Computed values

Crystal, Space group, System, Functional, Remark, Average volume per atom [Å³ per atom], experiment
Au4CuAgSn6, P3m1, +1.5% uniaxial strain along [0001], PBEsol, -, 22, -
trigonal Ba2SrSi6N2O12, P3, -, PBEsol, -, 13, -
orthorhombic Hf3MoN2, Amm2, -, PET-OMat-S (machine-learned potential), -, 15, -
half-Heusler NdPdBi, -, -, PBE, not the ground state, 27, -
tetragonal Cd2AsH, P4/mmm, -, r2SCAN, -, 18, -
hexagonal CsVBr3, P6_3/mmc, (10-10) in-plane biaxial strain of +1.5%, SevenNet-l3i5 (machine-learned potential), not the ground state, 35, unstrained CsVBr3 (P63/mmc): volume = 31.36 Å³/atom (diffraction)
monoclinic Sr4RhNbO8, C2/m, -, r2SCAN, -, 14, -
monoclinic WCrB8, C2/m, (001) in-plane biaxial strain of +2.4%, PBE, -, 8, -